Calculated properties

[r²SCAN+rVV10] Th2SbN2 (001) surface (I4/mmm): specific surface energy = 1.17 J m⁻²
[r²SCAN+rVV10] VW (Cmmm): magnetic moment = 0.00 μB per atom
[r²SCAN+D4] tetradymite-type Bi2Te2Se (R-3m): E_f = -0.35 eV/atom [lab value: formation enthalpy -112 kJ/mol]
[PBEsol] Tm2SiI2 (R-3m): f → unoccupied band transition energy within Hubbard-I = 5.3 eV
[r²SCAN+rVV10] CeRhAs (Pnma): E_f = -1.24 eV/atom
[PBE] B2 HfRu (210) surface (Pm-3m): specific surface energy = 2.52 J m⁻²
[our DFT code (PBEsol)] Ge: the Ge(001) surface with 3 O and 1 P added, structure a8fbac: energy relative to the initial configuration = 0.14 eV
[r2SCAN] Y2Mg2Nb3B12 (R-3m): mean atomic volume = 10.7 Å3/atom
[VASP (RPBE)] Rh(111)-supported Rh3Ag overlayer (strain +1.5%): ε_d − E_F = -1.56 eV, lowest ΔE for place exchange with the second layer = 0.78 eV, energy of adsorbed OH above the scaling-relation value = 0.03 eV, overpotential η of oxygen reduction = 1.26 V
[PBE] ordered Cs0.5Li0.5Ir2B2 (P4/mmm): calculated density = 9.81 g/cm^3, energy relative to the most stable decomposition products = 12 meV atom⁻¹, cohesive energy per atom = 5.94 eV/atom, N(E_F) = 0.16 per eV per atom
[r²SCAN+rVV10] Ba2CdCl2F4 (I4/mmm): mean atomic volume = 19.3 Å3/atom
[band alignment in G0W0 (on r²SCAN's bands)] Hg2InTaO6 (R-3), (10-14) surface: ionization energy (G0W0) = 7.29 eV, E_vac − E_CBM (G0W0, most stable face) = 4.68 eV
[r²SCAN with independent particles and HSE06's gap] double perovskite Ca3TeO6, gap: HSE06, wavelength: 589, thickness: 500: electronic contribution to the relative permittivity at the independent-particle level = 3.30
[r²SCAN+rVV10] CsYZn2Se4 (P-3m1), no spin: E_f = -1.37 eV/atom
[VASP (PBEsol with hybrid band edges)] sodium-doped SnS with a dopant concentration of 10^20.4 cm⁻³, annealed at 275 °C after growth at 300 °C, an anion share of 1 and a hydrogen partial pressure of 10^−2.5 bar (remark: hydrogen from H2 or its compound with the anion, whichever gives it the lower chemical potential; in holes, at the solubility limit): log10 of the doping limit in cm⁻³ = 19.70
[r2SCAN] ordered Na2Ba0.5Sr0.5O2 (P-3m1): E_f = -1.95 eV/atom
[PET-MAD corrected by r²SCAN, by classical dynamics] Li2SO4 (Fddd), element: Li, temperature: 600, vacancies: 2 (remark: the mean slope of a curved Arrhenius plot): Li diffusion activation energy E_a (2% of Li sites vacant, MD with a DFT-corrected MLIP) = 0.26 eV
[r2SCAN] Sr (Fm-3m), no spin: mean atomic volume = 56.8 Å3/atom [lab value: Sr (Fm-3m): volume 56.32 Å³/atom (diffraction)]
[r²SCAN+rVV10] ordered Rb0.5K0.5Pt2 (110) surface (F-43m): specific surface energy = 1.21 J m⁻²
[r²SCAN+rVV10, against HSE06's band edges] monoclinic As2Se3 (P21/c), interstitial H: E_C − E_D = 0.92 eV, H_i acceptor level above the VBM = 1.08 eV, deepest defect transition level, from the nearer of the VBM and CBM = 0.92 eV
[r²SCAN+rVV10] NaCeNTe (P4/nmm): E_f = -1.49 eV/atom
[r²SCAN+rVV10] PbCuI3 (P3m1), orbitals: Cu I Pb: Pb p contribution to the monolayer conduction band minimum = 74 %
[our DFT code (r²SCAN)] ZnTe:P ([P] = 10^19.8 cm⁻³, growth temperature 1000 °C, anion share 0.18): log10 p (cm^-3) = 19.80, log10 of the compensating charge concentration in cm⁻³ = 15.38, log₁₀ solid solubility (cm⁻³) = 20.47, chemical potential excess over saturation = -0.391 eV
[our DFT code (r²SCAN)] doped diamond (C) sample (dopant B, dopant density 10^19/cm³, growth temp. 900 °C) (remark: in holes, at the solubility limit): log10 of the doping limit in cm⁻³ = 17.47